With LDA, we obtain for BiCsI6Pb [P312] (remark: doubtful: it relaxed to a cell whose proportions differ from the given one's by over 8%) a V/N of 47 Å³ per atom.

Calculations on HfN3RuZr [P3m1] with PET-OMat-S (machine-learned potential) yield a C44 of 162.9 GPa, a VRH Poisson's ratio of 0.278, a longitudinal wave speed c_L in a polycrystal of 6.479 km/s, a v_t (polycrystal) of 3.595 km/s and a Debye temperature from elastic constants of 534.8 K.

Calculations on BiCs2F6 [P-3m1] with r²SCAN yield a V/N of 20 Å³ per atom.

With SOGGA, we obtain for GaIrS [Pmn2_1] (remark: doubtful) a static dielectric constant of 28.

With r²SCAN, we obtain for Br3ClCsGeRb [I4mm] a V/N of 37 Å³ per atom.

With GAM, we obtain for Ba2CuO6Se [Fm-3m] a net spin moment of 0.1 Bohr magnetons per atom.

With HSE06, we obtain for K2SiF2Cl4 [C2/m] a calculated band gap of 5.9 eV.

Calculations on zinc-blende InP [F-43m] (-2% biaxial strain in the (110) plane) with PBEsol (remark: without LO-TO splitting) yield a highest Γ-point phonon frequency of 307 1/cm. In the lab, unstrained InP (zinc blende (B3), F-43m) shows a highest zone-centre phonon of 306.9 cm⁻¹ (confocal micro-Raman).

With PET-MAD-S 1.6 (machine-learned potential), we obtain for Ag2HfZn3 [P4/mmm] (remark: doubtful: it relaxed to a cell whose proportions differ from the given one's by over 8%) a V/N of 16 Å³ per atom.

With OFR2, we obtain for As2BiY3 [P-3m1] (+1.6% biaxial strain in the (0001) plane) a DOS within ~0.2 eV of E_F of 0.164 states/eV per atom, an E_strained − E_unstrained of 4.617 meV/atom and a mean biaxial stress (tension positive) of 1.947 GPa.

Calculations on ZrPdAg2 [I4/mmm] with BEEF-vdW yield a lowest optical-branch frequency at the BZ center (negative for an imaginary mode) of 105.2 1/cm.

Calculations on As2C2Ti3Zr [P3m1] with PBEsol yield a V/N of 14 Å³ per atom.

With MACE-MPA-0 (machine-learned potential), we obtain for MgZn4Te3Se2 [P1] a G_H of 20.23 GPa, an E_VRH of 52.95 GPa, a highest phonon frequency at q = 0 for the cell used in the calculation of 264.6 1/cm, an E_mix (ref. MgZn4Se5 and MgZn4Te5, both I-4) of 20.58 meV/atom, a VRH Poisson's ratio of 0.309 and a longitudinal wave speed c_L in a polycrystal of 3.862 km/s.

Calculations on As4Ca3Cd2Cu2 [P-3m1] (-0.75% biaxial strain in the (11-20) plane) with HISS yield a V/N of 22 Å³ per atom.

With PBEsol, we obtain for CuNi2Pt2Ru3 [Fmmm] a bulk modulus of 277 GPa.

Calculations on In3Ti [I4/mmm] with HSE06 yield a Debye temperature from elastic constants of 292.4 K.

Calculations on CdGeN2 [I-4m2] with PET-OMat-S (machine-learned potential) yield a V/N of 21 Å³ per atom.

With r²SCAN, we obtain for SeTeZr [F-43m] (remark: doubtful: two programs disagree under PBEsol) a V/N of 30 Å³ per atom.

With AM05, we obtain for As3Mg2Na4SbZn2 [Fmm2] a directionally averaged hole effective mass (harmonic mean) of 0.097 m0.

With PBEsol, we obtain for Cs2H6KRu [Fm-3m] an enthalpy of formation of -0.2 eV/atom.

Calculations on BBaS4Y [C2/m] with r²SCAN (remark: without LO-TO splitting) yield a highest Γ-point phonon frequency of 894 1/cm.

With PBEsol, we obtain for SrCa3Ru4P4 [I4mm] an enthalpy of formation of -0.9 eV/atom.

Calculations on CdSe7Zn6 [R3m] with PET-OMAD-S (machine-learned potential) yield a bulk modulus of 60 GPa.

Calculations on NbRh3Ge2 [P4/mmm] with r²SCAN yield a V/N of 15 Å³ per atom.